revTPSS gives AlN (Fm-3m) (remark: without LO-TO splitting) a maximum zone-center phonon frequency (no LO-TO splitting) of 457 cm^-1. As measured, AlN (F-43m) has a highest zone-centre phonon of 646 cm⁻¹ (film, infrared spectroscopic ellipsometry).
GGA-PBE gives SnGe2Si2 (R3m) (remark: doubtful) a G_VRH of 39.60 GPa, a modulus of elasticity (Hill average) of 97.58 GPa, an elastic modulus C11 of 113.2 GPa, an elastic modulus C12 of 35.67 GPa, an elastic modulus C13 of 29.40 GPa and an elastic modulus C33 of 131.3 GPa.
GGA-PBE predicts that WHfC2 (Fd-3m) has a volume of 11.3 A^3/atom.
GGA-PBE predicts that TiZr2N3 (C2/m) has a unit-cell edge length a of 16.46 Å, a cell parameter along the b axis of 3.180 Å, a c-axis length of 5.510 Å, a density ρ of 6.655 g/cm^3 and an avg. NN distance r_NN of 2.229 Å.
MEAM (force field) gives Ni2Co3Fe2 (I4mm) a G_VRH of 75.06 GPa, a modulus of elasticity (Hill average) of 198.9 GPa, an elastic modulus C11 of 315.7 GPa, an elastic modulus C12 of 96.91 GPa, an elastic modulus C13 of 156.7 GPa and an elastic modulus C33 of 255.9 GPa.
GGA-PBEsol gives MoW2Si6 (C222) (+2.4% (100) biaxial strain, out-of-plane dimension fixed) a calculated band gap of 0.00 eV.
optB86b-vdW gives γ-TiH (P4_2/mmc) (remark: doubtful: it includes the strain energy of another functional's geometry) an E_f of -0.39 eV atom⁻¹.
B3LYP predicts that HfSi5N8 (I-4) has a calculated band gap of 5.33 eV.
GGA-PBEsol predicts that Na6AsPS4Se4 (P1) (+1% biaxial strain in the (001) plane, other dimensions held) has an avg. NN distance r_NN of 2.454 Å, a shortest bond length from S to its first coordination sphere of 2.056 Å and a longest S bond length in the first coordination shell of 2.200 Å.
GGA-PBE predicts that Mo2Ti (Fmmm) has a density ρ of 8.326 g/cm^3, an avg. NN distance r_NN of 2.700 Å, a unit-cell edge length a of 3.156 Å, a cell parameter along the b axis of 4.563 Å, a c-axis length of 13.28 Å and a ⟨d⟩ from the Ti site to its 8 NNs of 2.756 Å.
GGA-PBEsol gives GaCuSiO4 (C2/m) a volume of 10.2 A^3/atom.
GGA-PBEsol predicts that In3Pb5 (P3m1) has a density of electronic states g(E) within roughly 0.2 eV on either side of the Fermi level of 0.557 states/eV per atom.
GGA-PBE predicts that tetragonal MoO2 ([001] axis strained uniaxially by +2.4%) has a largest single-site spin moment (m_max) of 1.142 μB, a strain energy per atom of 6.751 meV/atom and a uniaxial stress (+ tensile, − compressive) of 8.097 GPa.
PET-MAD-S 1.6 (machine-learned potential) gives Hf3Si4N7 (Immm) an E_f of -0.61 eV atom⁻¹.
GGA-PBEsol predicts that alpha-LiBO2 has a lowest zone-center optical phonon frequency (negative if imaginary) of 101.0 cm^-1, an ε_∞ (isotropic average) of 2.654 and a directionally averaged long-wavelength refractive index of 1.629.
GGA-PBEsol predicts that Sn2LaKSe6 (P4/mmm) has a volume of 28.7 A^3/atom.
PBE+D3(BJ) predicts that SiO2 (P6_222) (-1% equibiaxial strain in (11-20)) has a calculated band gap of 5.71 eV. In experiments on unstrained SiO2 (quartz, P3121), the band gap is 9.0 eV (approximate).
r2SCAN+D4 gives Hg3S2Se (C2) (remark: doubtful: it includes the strain energy of another functional's geometry) an E_f of -0.25 eV atom⁻¹.
rev-vdW-DF2 gives BiSc2O4Br (P4/mmm) an average electron effective mass of 0.87 m0.
GGA-PBE predicts that PbHfSr2O6 (Fm-3m) has an E_f of -2.45 eV atom⁻¹.
GGA-PBE predicts that GaFe3Ta2 (P6_3/mmc) has a density ρ of 12.18 g/cm^3, an avg. NN distance r_NN of 2.528 Å, a unit-cell edge length a of 4.863 Å, a c-axis length of 7.979 Å and a ⟨d⟩ from the Ta site to its 16 NNs of 2.883 Å.
HSE predicts that BiTlSe2 (R-3m) (at p = 1.5 GPa) has a calculated band gap of 0.46 eV.
PET-OMat-S (machine-learned potential) predicts that Co3Ti3Ge2Si (P-6) has a G_VRH of 80.39 GPa, a modulus of elasticity (Hill average) of 208.0 GPa, an elastic modulus C11 of 260.4 GPa, an elastic modulus C12 of 107.0 GPa, an elastic modulus C13 of 132.8 GPa and an elastic modulus C33 of 246.6 GPa.
SevenNet-l3i5 (machine-learned potential) gives In4P3Sb (Amm2) a bulk modulus B of 46 GPa.
GW (G0W0 from PBE) predicts that Li5PS4Cl2 (Amm2) (+1.5% uniaxial strain along [010]) has a calculated smallest direct gap of 4.805 eV.
GFN1-xTB (tight binding) predicts that AlIn5N6 (Cm) ([100] axis strained uniaxially by +0.75%) has a volume of 16.5 A^3/atom.
MACE-MPA-0 (machine-learned potential) predicts that SnVTl4F12 (P-3m1) has a volume of 18.0 A^3/atom.
GGA-PBE predicts that GeF2 (Pnma) (remark: doubtful: it relaxed to a cell whose proportions differ from the given one's by over 8%) has a volume of 14.5 A^3/atom. As measured, GeF2 (P212121) has a volume of 16.73 Å³/atom (diffraction).
PET-OMat-S (machine-learned potential) gives Ge2Sn2S3Te (Pmmm) (remark: without LO-TO splitting) a maximum zone-center phonon frequency (no LO-TO splitting) of 217 cm^-1.
PET-OMat-S (machine-learned potential) gives Ag2KCs3As2 (Pm) an E_f of -0.37 eV atom⁻¹.
r²SCAN predicts that Al5Mo (P6_322) ([0001] axis strained uniaxially by -2%) has a unit-cell edge length a of 4.889 Å, a c-axis length of 8.649 Å, a density ρ of 4.282 g/cm^3, an avg. NN distance r_NN of 2.705 Å, a shortest bond length from Mo to its first coordination sphere of 2.702 Å and a longest Mo bond length in the first coordination shell of 2.823 Å. When unstrained Al5Mo (P6322) is measured, a = 4.912, c = 8.86 Å (diffraction). When unstrained Al5Mo (phase not stated) is measured, the density is 3.981 g/cm³ (X-ray).
MEAM (force field) predicts that L10 AlTi has an energy difference ΔE with respect to the P3m1 phase of -264.6 meV/atom.